YbRe3O12 (P63/m): theory against experiment

Volume
- expt.: 16.42 Å³/atom (diffraction)
- calculated, r2SCAN: 16.33 Å³/atom